Computed values

* trigonal CGeSi4 (P3m1, trigonal): DFT (PBE) atomic volume 17.5 Å³/atom
* rhombohedral Ag2TaNbO6 (R3, rhombohedral), +2.4% isotropic strain within the (0001) plane: DFT (PBEsol) perpendicular strain ε⊥ along the (0001) normal -2.572 %
* ScCoB4 (Pbam): DFT (PBE) lattice constant a 5.775 angstrom, unit cell dimension b 11.17 angstrom, lattice parameter c 3.218 angstrom
* trigonal Ru2Ni5Ge2Si2 (P3m1, trigonal): DFT (PBEsol) density of electronic states g(E) within roughly 0.4 eV on either side of the Fermi level 0.620 states/eV per atom
* bcc Fe, bcc starting configuration: DFT (PBE) atomic volume 11.3 Å³/atom; vs expt.: volume = 11.78 Å³/atom (298 K, diffraction)
* orthorhombic MnFe2Ni3 (Pmmm, orthorhombic): DFT (PBE) net magnetic moment μ 1.39 Bohr magnetons per atom
* rhombohedral Ru2FeNiSi8 (R3m, rhombohedral): DFT (r2SCAN) density of electronic states g(E) within roughly 0.4 eV on either side of the Fermi level 0.409 states/eV per atom
* orthorhombic Cs2BaSnBr5Cl (Amm2, orthorhombic): DFT (PBEsol) E_f -1.74 eV/atom
* cubic CaCl2 (Fm-3m, cubic): DFT (PBEsol) (remark: without LO-TO splitting) top zone-centre optical mode 194 cm-1
* monoclinic Mg2GaAl3O8 (Cm, monoclinic), -0.75% axial strain in the [010] direction: MACE-MPA-0 (machine-learned potential) energy relative to the unstrained structure 0.243 meV per atom, uniaxial stress (tension positive) -0.996 GPa
* orthorhombic HfWSiPd (Pmmm, orthorhombic): r2SCAN+SOC theoretical energy band gap 0.00 eV
* tetragonal SiS2, under biaxial strain of +1.6% in the (001) plane, other dimensions fixed: HSE06@PBE theoretical minimum direct band gap 4.454 eV
* rhombohedral ordered Sc0.5In0.5N (R-3m, rhombohedral): DFT (PBEsol) electron effective mass 0.69 m0
* tetragonal Ge2CO2 (I-4m2, tetragonal): PBE+D3(BJ) frequency of the lowest Γ-point optical mode (negative values denote imaginary frequencies) 161.6 cm-1, direction-averaged optical dielectric constant 5.026
* trigonal KFeSe2O8 (P321, trigonal): PBE+U lattice constant a 5.310 angstrom, lattice parameter c 8.164 angstrom
* monoclinic AgCrZrS4 (P2/m, monoclinic), using the AgCrZrSe4 cell parameters: DFT (PBE) highest spin moment of any atom 2.754 Bohr magnetons
* orthorhombic TiTaAl4 (Imma, orthorhombic), +3% axial strain in the [010] direction: DFT (PBEsol) longest Al bond length in the first coordination shell 2.938 angstrom, average strain perpendicular to the loading direction -0.817 %
* monoclinic ordered AlP0.875Sb0.125 (Cm, monoclinic): PET-OMat-S (machine-learned potential) B0 75 GPa
* rhombohedral ordered InP0.125As0.875 (R3, rhombohedral), uniaxial [1-100] strain of +1.5%, laterally clamped: DFT (PBE) average nearest-neighbor distance ⟨dNN⟩ 2.643 angstrom, shortest bond length from As to its first coordination sphere 2.652 angstrom, longest As bond length in the first coordination shell 2.755 angstrom
* wurtzite LiBr: GW (G0W0 from PBE) theoretical minimum direct band gap 7.349 eV; vs expt.: LiBr (Fm-3m): band gap = 7.6 eV
* tetragonal LaYAl2O6 (I-42m, tetragonal), -1.6% axial strain in the [100] direction: hybrid DFT (HSE06) theoretical minimum direct band gap 5.091 eV
* monoclinic Bi2Sb2Se3Te3 (Cm, monoclinic), pressure: 4.5 GPa: PET-MAD-S 1.6+D3(BJ) (machine-learned potential) frequency of the lowest Γ-point optical mode (negative values denote imaginary frequencies) 35.97 cm-1
* Pd3Sn2Bi2 (Cm), at 9 GPa: DFT (PBEsol) atomic volume 20.1 Å³/atom
* monoclinic Pb2SnTiO6 (P21/c, monoclinic), +3% isotropic strain within the (001) plane: PET-OMAD-S (machine-learned potential) energy relative to the unstrained structure 19.22 meV per atom, avg. in-plane stress (+ = tension) 7.703 GPa
* rhombohedral AgAlO2 (R3m, rhombohedral), pressure: 3 GPa: DFT (PBE) atomic volume 10.9 Å³/atom; vs expt.: AgAlO2 (P63/mmc) at ambient pressure: volume = 11.09 Å³/atom (diffraction)
* monoclinic KNaH2O2 (Pm, monoclinic): DFT (PBEsol) electron effective mass 0.48 m0
* orthorhombic InAu2Sb3 (Imm2, orthorhombic): DFT (PBE) density of electronic states g(E) within roughly 0.2 eV on either side of the Fermi level 0.467 states/eV per atom
* zinc-blende GaP: PBE+D3(BJ) (remark: without LO-TO splitting) top zone-centre optical mode 357 cm-1; vs expt.: highest zone-centre phonon = 366 cm⁻¹ (300 K, infrared reflectivity)
* trigonal Zn3SeTe2 (P3m1, trigonal): PBE+D3 E_f -0.58 eV/atom
* rock-salt AgCl, under biaxial strain of +1% in the (001) plane, other dimensions fixed: GW (G0W0 from LDA) theoretical energy band gap 2.32 eV; vs expt.: unstrained AgCl (Fm-3m): band gap = 3.25 eV (indirect)
* tetragonal TaVO5 (I4mm, tetragonal): DFT (PBEsol) E_f -2.42 eV/atom
* hexagonal RbPb2PBr2 (P-6m2, hexagonal), +1% isotropic strain within the (0001) plane: PET-MAD-S 1.6 (machine-learned potential) energy relative to the unstrained structure 0.974 meV per atom, avg. in-plane stress (+ = tension) 0.477 GPa